Calculated properties

DD-RSH-CAM gives NaLiTe (P-62m) a theoretical largest spacing between adjacent energy levels near the Fermi level of 3.556 eV and a theoretical HOMO-LUMO gap of 3.556 eV.
DD-PBE0 predicts that rhenium on the magnesium site in magnesium metasilicate post-perovskite (25% Re) has a theoretical largest spacing between adjacent energy levels near the Fermi level of 3.904 eV, a theoretical HOMO-LUMO gap of 3.904 eV, a net magnetic moment of the simulation cell (spin only) of 1 Bohr magnetons and a maximum atom-resolved spin moment of 0.563 Bohr magnetons. Experiment gives undoped MgSiO3 (enstatite, Pbca) a band gap of 8.8 eV (300 K, normal-incidence specular reflectance).
GGA-PBEsol predicts that Mg2B(0 1 0) surface (C2/m, no. 12) (9.4 Å film) has a work function Φ of 3.78 eV.
r2SCAN+D3(BJ) gives chlorine on the bromine site (site 2 of 4) in AlBr4 (P-1, no. 2) (12.5% Cl) a theoretical largest spacing between adjacent energy levels near the Fermi level of 2.571 eV and a theoretical HOMO-LUMO gap of 2.571 eV.
GGA-PBEsol gives pyrite-type GeN2(0 0 1) surface (4.7 Å film) a surface energy γ of 1.76 J/m².
r²SCAN predicts that a neutral Ba vacancy (site 1 of 3) in Ba4SeTe3 (Pmmm) (32-atom cell, from the pure elements) has a defect formation energy of 6.79 eV.
r2SCAN+D3(BJ)-ATM+SOC gives a neutral niobium-on-tungsten antisite defect in Nb2VWC3 (R3m, no. 160) (28-atom cell) a near-Fermi-level density of states (DOS, window half-width ≈ 0.4 eV) of 0.372 states/eV per atom.
r²SCAN predicts that VPt3 (P2_1/m, no. 11) has a mean atomic volume of 14.6 A^3/atom. Measurements on VPt3 (Pm-3m) find a volume of 14.49 Å³/atom (diffraction).